[the study of adsorption in the RPA (on RPBE's orbitals and r²SCAN's structures)] chalcopyrite MgP₂Si (110) surface (I4̄2d, No. 122), sites: 1: RPA adsorption energy of H = 0.16 eV
[r²SCANh] GeO₃₂Se₈Te₇ (P1, No. 1): theoretical band-gap energy = 4.08 eV
[r²SCAN+rVV10] Cu₃Se₂TaTe₂ (010) surface (Cmm2, No. 35): ionisation potential from a semi-local functional = 4.53 eV, E_vac − E_CBM (semilocal DFT) = 3.26 eV
[RPBE] As₃Ca₂Pt₇Sc (001) surface (I4̄m2, No. 119) (remark: on the Ca side of (001), next to Ca and Pt, at a higher saddle than the lowest, with the bond at 1.47 Å): RPBE transition-state energy for O₂ dissociation = -1.95 eV
[r²SCANh] HfS₄Sr₂ (Pbam, No. 55): net spin moment = 0.00 Bohr magnetons per atom
[r²SCAN] CoPtTi (112) surface (I4mm, No. 107): surface energy per unit area = 2.03 J/m^2
[r²SCAN] LiSrGaN2 (C2/m): elastic shear modulus = 65 GPa, modulus of elasticity = 158 GPa
[r²SCAN] Sn3Se4 (R-3m): volume = 27.3 A^3/atom
[r²SCAN+U with independent particles and HSE06's gap, where absorption reaches 1 per μm] Ba5Y8Mn4O21 (I4/m), gap: HSE06, wavelength: 589, thickness: 500 (remark: 0.81 eV above the gap): E(α = 1 μm⁻¹) = 4.13 eV
[HSEsol] Ga₂O₆Sr₃ (R3, No. 146): theoretical direct band gap = 4.56 eV, theoretical band gap including spin-orbit coupling = 4.56 eV, density = 4.74 g/cm3, ΔE vs. competing phases = 33 meV atom⁻¹
[r²SCAN] K2BaOsO6 (P21/c), no spin: density = 5.00 g/cm3, cohesive energy of the solid = 4.67 eV/atom
[r²SCAN] Mg₂O₈Te₃ (201) surface (C2/c, No. 15): surface energy per unit area = 0.49 J/m^2
[r²SCAN+rVV10] As₇CuIn₂₄Te₂₄ (P1, No. 1): ΔEf = -0.35 eV/atom
[the study of adsorption in HSE06 (starting from r²SCAN's structures)] AsIZn₂ (110) surface (I4̄2d, No. 122): ΔE_ads(CO) at the HSE06 level = -0.17 eV
[HSE06] Gd3BiO3 (C2/m): theoretical band-gap energy = 0.82 eV
[r²SCAN+rVV10] Ag₂Se₄W (001) surface (I4̄2m, No. 121): surface energy per unit area = 0.17 J/m^2
[r²SCAN] GaGe₅Mn₆Sc (P6̄m2, No. 187): ΔEf = -0.28 eV/atom
[r²SCAN+rVV10] B₂C₈CuN₈ (C2/m, No. 12): density = 1.74 g/cm3, ΔE vs. competing phases = 633 meV atom⁻¹, cohesive energy of the solid = 5.82 eV/atom
[r²SCAN] SrZn3Ga (I-4m2): bulk elastic modulus = 57 GPa
[r²SCAN] Co3S4 (Fd-3m), interstitial As (remark: with one Co atom pushed out of its site): relaxation volume of one As interstitial = 13.9 Å^3
[r²SCAN] AlCuTb₂ (102) surface (P4/mmm, No. 123): electron work function = 3.41 eV
[r²SCAN] BaBiCaGdO₆ (11̄0) surface (P1̄, No. 2): surface energy per unit area = 0.99 J/m^2
[RPBE] Ru5Ir (P-62m), (0001) surface: ΔE_N (RPBE) = -0.94 eV
[r²SCAN+rVV10] O₄SSn (Pnma, No. 62): bulk elastic modulus = 30 GPa
[r²SCAN] mullite-type Bi₂Fe₄O₉: density = 6.41 g/cm3, ΔE vs. competing phases = -1 meV atom⁻¹, cohesive energy of the solid = 4.81 eV/atom [experiment: density = 6.51 g/cm³ (orthorhombic, ceramic)]
[r²SCAN+rVV10, without spin-orbit coupling, over all directions] CeN₂Sr (R3̄m, No. 166): electron effective mass m* = 6.26 m₀
[HSE06] B₅O₁₂Yb₃ (Pmna, No. 53): theoretical band-gap energy = 4.40 eV
[r²SCAN] Na₂O₇W₂ (Cmc2₁, No. 36): volume = 12.6 A^3/atom [experiment: Na2O7W2 (Cmce): volume = 14.36 Å³/atom (diffraction)]
[r²SCAN] Ge₃PtSc₃ (113) surface (C2/m, No. 12): surface energy per unit area = 1.27 J/m^2
[r²SCAN] AuGaS₂ (P3m1, No. 156): theoretical band-gap energy = 0.62 eV
[r²SCAN] BaCuLaTe₃ (Pnma, No. 62): ε_elec from r2SCAN = 7.75
[r²SCAN+rVV10] Rb3InAs2 (Ibam): elastic shear modulus = 9 GPa, modulus of elasticity = 24 GPa